DFT results

Formula, Space group, Case, experiment, Theory, Computed bandgap [eV]
As₂S₂Te, I4₁md, lattice fixed to that of Sb₂S₂Te, -, HSE06@PBE, 1.84
Ru₃Pt, Pm3̄m, lattice fixed to that of Fe₃Pt, -, DFT-PBEsol, 0.00
1T-PtSe₂, -, -3% isotropic strain within the (0001) plane, "PtSe2 (1T, P-3m1): band gap 0.62 eV (film, bilayer, scanning tunneling spectroscopy)", DFT-r2SCAN, 0.00
VNbC2, P-6m2, "-4.5% biaxial strain in the (0001) plane, other dimensions held", -, AM05, 0.00
hexagonal GaP, -, +1% isotropic strain within the (0001) plane, "GaP (P63mc): band gap 2.19 eV (nanostructure, film, 10 K, photoluminescence excitation)", GW (G0W0 from PBE), 1.72
ordered In₀.₅Al₀.₅As₀.₂₅P₀.₂₅Sb₀.₅, Pmm2, uniaxial [100] strain of -4.5%, -, DFT-PBEsol, 0.00
C54-TiSi₂, -, -1.2% isotropic strain within the (001) plane, "unstrained TiSi2 (Fddd): band gap 0 eV (a metal, no gap)", DFT-PBE, 0.00
Ba₃ZrTi₂O₉, P4/mmm, -, -, DFT-PBE, 1.81
ordered HgS₀.₅Se₀.₂₅Te₀.₂₅, P3m1, "40% unlike-species pairs, P3m1 ordering", -, PBE0, 0.21
KLaHf₂O₆, Pmm2, -, -, DFT-r2SCAN, 4.12
ordered Sn₀.₅Ge₀.₅O₂, Cmmm, -, -, GW (G0W0 from PBEsol), 2.67
ordered In₀.₃₇₅Ga₀.₆₂₅Se, -, 2D sheet, -, HSE06@PBE, 2.74
CuPt-ordered In₀.₅Al₀.₅P, R3m, -3% isotropic strain within the (0001) plane, "In0.5Al0.5P (zincblende random alloy, F-43m): smallest direct gap 2.6 eV (film, low-temperature optical absorption)", HSE06@PBE, 1.74
Ca₂PbSnF₈, P4mm, -, -, GLLB-SC, 5.54
Co₃GeSi₂, Cmmm, +2% isotropic strain within the (010) plane, -, vdW-DF, 0.00
ordered K₀.₅Li₀.₅TaO₃, R3, under an applied pressure of 9 GPa, -, LAK, 3.72
ordered Hf₁.₅Ti₁.₅N₂, R32, -, -, DFT (LDA), 0.00
Zr₃GeO₈, Pmmm, uniaxial [010] strain of +1%, -, LAK, 1.96
IrCu, Cmmm, on the lattice of CoCu, -, DFT-PBEsol, 0.00
HfGeSi2O8, I-4m2, -1% biaxial strain in the (110) plane, -, HSE06@PBE, 3.40
MoSeS, P3̄m1, +1.2% isotropic strain within the (0001) plane, "MoSeS (P3m1): band gap 1.96 eV (film, 1 layer, 13 K, scanning tunnelling spectroscopy)", DFT-HSE06, 1.02
HfC, P63/mmc, -, -, DFT-r2SCAN, 0.00
ordered Ge₀.₇₅Si₀.₂₅, P6̄m2, -, -, DFT-r2SCAN, 0.39
Ba₂ZrSnO₆, P4/mmm, -, "BaZr0.5Sn0.5O3 (alloy, Pm-3m): band gap 4.2 eV (UV-vis diffuse reflectance at room temperature)", HSE06@PBE, 3.55